Simulation summary

Formula, Space group, Functional, Result, measured
Co2Zn2B, "C2/m, No. 12", DFT (LDA), density 8.45 g cm⁻³; signed distance to the hull of all other phases (positive above) 66 meV/atom; D(E_F) 0.71 per eV per atom, -
Sc2Hf5NbN8, "P63/mmc, No. 194", DFT-r2SCAN, E_f -1.9 eV/atom, -
Ta9S, "Amm2, No. 38", r2SCAN+D4, E_f -0.2 eV/atom, -
orthorhombic perovskite lanthanum gallate, -, G0W0 from r2SCAN, calculated E_g^QP (G₀W₀) 5.92 eV, band gap = 4.4 eV